Simulation summary

La2H5 (110) surface (#141), 5.8-Å-thick slab by HISS → DOS within ~0.2 eV of E_F 0.261 states/eV per atom
IrCo2 (P-6m2), (11-20) surface, 7.8 Å film by GGA-PBEsol (remark: not the ground state) → DOS within ~0.2 eV of E_F 1.407 states/eV per atom, spin polarisation in the vicinity of the Fermi level -31.10 %, maximum site-projected spin moment 1.942 Bohr magnetons
Zr2PdAl2 (100) surface (#127), 12.9-Å-thick slab by r²SCAN → DOS within ~0.2 eV of E_F 0.544 states/eV per atom
Mo5Pt4 (I4/mmm) by HSE → DOS within ~0.2 eV of E_F 0.606 states/eV per atom
Pt5Sn (100) surface (#12), 4.2-Å-thick slab by r²SCAN → DOS within ~0.2 eV of E_F 1.405 states/eV per atom
Ti3Pd2 (P4/mmm), (110) surface, 8.0 Å film by r²SCAN (remark: doubtful) → DOS within ~0.2 eV of E_F 0.863 states/eV per atom, spin polarisation in the vicinity of the Fermi level 11.25 %
BaGa2Si2 (100) surface (#63), 8.5-Å-thick slab by r²SCAN → DOS within ~0.2 eV of E_F 0.203 states/eV per atom
WTi3O8 (Immm), (001) surface, 10.0 Å film by r²SCAN → DOS within ~0.2 eV of E_F 0.277 states/eV per atom, spin polarisation in the vicinity of the Fermi level 69.35 %, maximum site-projected spin moment 0.878 Bohr magnetons
SrCa2Al, (110)-oriented slab, approximately 8 Å thick, indexed in the ordered unit cell, with La on the outermost Ca sites by rMS-RPBEl → DOS within ~0.2 eV of E_F 1.147 states/eV per atom
AgAl3 (100) surface (#129), 5.7-Å-thick slab by TM → DOS within ~0.2 eV of E_F 0.350 states/eV per atom
NiCu2Al2 (010) surface (#8), 7.1-Å-thick slab by HISS (remark: doubtful) → DOS within ~0.2 eV of E_F 0.231 states/eV per atom
MnCoGe (#189) by HSE → DOS within ~0.2 eV of E_F 0.155 states/eV per atom, spin polarisation in the vicinity of the Fermi level 95.72 %, maximum site-projected spin moment 3.832 Bohr magnetons; vs experiment: MnCoGe (hexagonal Ni2In-type, P63/mmc): ordered moment 2.4 μB (for Mn, NMR)
Pt3Cu7 (010) surface (#12), 7.5-Å-thick slab by HSE → DOS within ~0.2 eV of E_F 0.226 states/eV per atom
Nb3Au2, (110)-oriented slab, thickness ≈ 10 Å, V substituted for the outermost Nb by r²SCAN → DOS within ~0.2 eV of E_F 0.738 states/eV per atom
NbNiAs (100) surface (#62), 6.2-Å-thick slab by TM → DOS within ~0.2 eV of E_F 0.756 states/eV per atom
YSc2Pd3 (P4/mmm) by OFR2 → DOS within ~0.2 eV of E_F 0.627 states/eV per atom
V2Ru (0001) surface (#164), 13.3-Å-thick slab by HSE → DOS within ~0.2 eV of E_F 0.522 states/eV per atom
Ti2CoPd (110) surface (#123), 9.9-Å-thick slab by r²SCAN (remark: doubtful) → DOS within ~0.2 eV of E_F 0.874 states/eV per atom, spin polarisation in the vicinity of the Fermi level -1.13 %, maximum site-projected spin moment 1.425 Bohr magnetons
YNi2Zn4, (100) film, about 10 Å thick (on the ordered crystal's own axes), with Hg for the outermost Zn by DFT-LDA (remark: doubtful) → DOS within ~0.2 eV of E_F 0.676 states/eV per atom
MgNi5 (#65) by r²SCAN → DOS within ~0.2 eV of E_F 0.910 states/eV per atom, spin polarisation in the vicinity of the Fermi level -62.86 %, maximum site-projected spin moment 0.655 Bohr magnetons
MgZr2 (10-11) surface (#12), 5.5-Å-thick slab by MGGAC → DOS within ~0.2 eV of E_F 0.791 states/eV per atom
Ti2Pt (#139) by r²SCAN → DOS within ~0.2 eV of E_F 0.538 states/eV per atom, average v_F 5.235 10⁵ m/s
ScAuAg, (110)-oriented slab, thickness ≈ 7 Å, Pd substituted for the outermost Ag by r²SCAN → DOS within ~0.2 eV of E_F 0.631 states/eV per atom
La3Cu (100) surface (#62), 10.5-Å-thick slab by HSE → DOS within ~0.2 eV of E_F 0.976 states/eV per atom